DFT results

Compound & Space group & Case & lab value & Functional & Calculated band gap [eV] \\
\hline
InGaZnO$_4$ & R3m & +4.5% shear, axes [0001] and [11-20] & unstrained InGaZnO4 (R-3m): band gap 3.27 eV (powder, optical gap) & evGW0@PBEsol & 3.1 \\
CaPtGeSi$_2$ & I4mm & - & - & mBEEF & 0.0 \\
Ca$_2$IrO$_3$ & Immm & - & - & DFT (r2SCAN) & 0.0 \\
NaH$_3$N$_3$C$_3$O$_3$Cl & R3m & - & - & DFT (PBEsol) & 4.8 \\